Simulation summary

Al6N4PAs in P3m1, #156 | HSE (remark: doubtful: it includes the strain energy of another functional's geometry) | ΔE_f -0.90 eV atom⁻¹
KSrSCl in R3m, #160 | LDA | hole conductivity effective mass (directional harmonic mean) 1.404 m_0
ZnAl2SnN4 (zinc aluminum tin nitride) in I-4, #82 | LDA | V/N 11.6 Å3/atom
Cs2SrRuO6 (cesium strontium ruthenium oxide) in Fm-3m, #225 | LDA | V/N 15.7 Å3/atom
BaSrMgAs2 in Cmc21 | MACE-MPA-0 (machine-learned potential) | V/N 30.7 Å3/atom
Hf2B3C in Imm2, #44 | LDA | N(E) within ~0.2 eV of E_F 0.272 states/eV per atom
InAlGa2S6 (indium aluminum gallium sulfide) in Cm, #8 | r²SCAN (remark: doubtful) | hole conductivity effective mass (directional harmonic mean) 0.862 m_0
intermetallic TiCu2Zn in F-43m, #216 | HISS | V/N 13.2 Å3/atom
TiHf3SSe7 in P3m1, #156 | r²SCAN+D3(BJ) | density ρ 6.718 g cm⁻³ | average distance from each atom to its closest neighbor 2.618 angstrom | lattice parameter along the a axis 3.690 angstrom | c-axis length 24.48 angstrom | average nearest-neighbor distance at the 6-coordinate Hf site 2.637 angstrom
CaGa2Te4 (calcium gallium telluride) in P-42m, #111 | GGA-PBEsol | computed band gap 0.46 eV
intermetallic Y2Ir2Ag in Immm, #71 | GGA-PBEsol | computed band gap 0.00 eV
intermetallic SrRu3Ga2 in P6/mmm, #191 | GGA-PBEsol | transverse elastic wave velocity in the polycrystal 2.578 km/s | θ_D^el 332.6 K
vacancy-ordered double perovskite Rb2SnCl6 in Fm-3m, #225 | DSH | computed band gap 5.78 eV [measured: optical gap = 4.42 eV (powder, diffuse reflectance)]
In2HfBr6 (indium hafnium bromide) in C2/m, #12 | LDA (remark: doubtful) | conduction-band effective mass 1.32 m_0
Cu7Ge (copper germanide) in Fm-3m, #225 | AM05 | V/N 11.7 Å3/atom
intermetallic WAg8 in I4/mmm, #139 | GGA-PBEsol | lowest ω_opt(Γ) (< 0 if imaginary) -43.80 cm⁻¹
InGaSb2 in P-4m2 | PET-OMat-S (machine-learned potential) (remark: without LO-TO splitting) | maximum zone-center phonon frequency (no LO-TO splitting) 199 cm⁻¹
intermetallic Ti2HfSn in Cmcm, #63, fixed Ti2TaSn cell | r²SCAN | electron-phonon coupling constant λ 0.295 | mean free path l_e of conduction electrons at 300 K 5.918 nm
LiZn2GaS4 (lithium zinc gallium sulfide) in I-42m, #121 | r²SCAN | lattice parameter along the a axis 5.455 angstrom | c-axis length 10.58 angstrom | density ρ 3.541 g cm⁻³ | average distance from each atom to its closest neighbor 2.311 angstrom
Bi3S3O2 in I4/mmm | r²SCAN+D3(BJ) | ΔE_f -0.87 eV atom⁻¹
La3ZnN3 (lanthanum zinc nitride) in P4/mmm, #123 | HSEsol | computed band gap 0.00 eV
Fr2AsOClF4 in I4mm, #107 | r²SCAN (remark: doubtful) | hole conductivity effective mass (directional harmonic mean) 5.090 m_0
Sc4InAl in P-6m2, +1.5% shear strain between [0001] and [1-100] | PET-MAD-S 1.6 (machine-learned potential) | strain energy 0.572 meV atom⁻¹ | tangential stress 0.594 GPa
intermetallic LaGa6 in P4/mmm, #123 | HSE | V/N 20.5 Å3/atom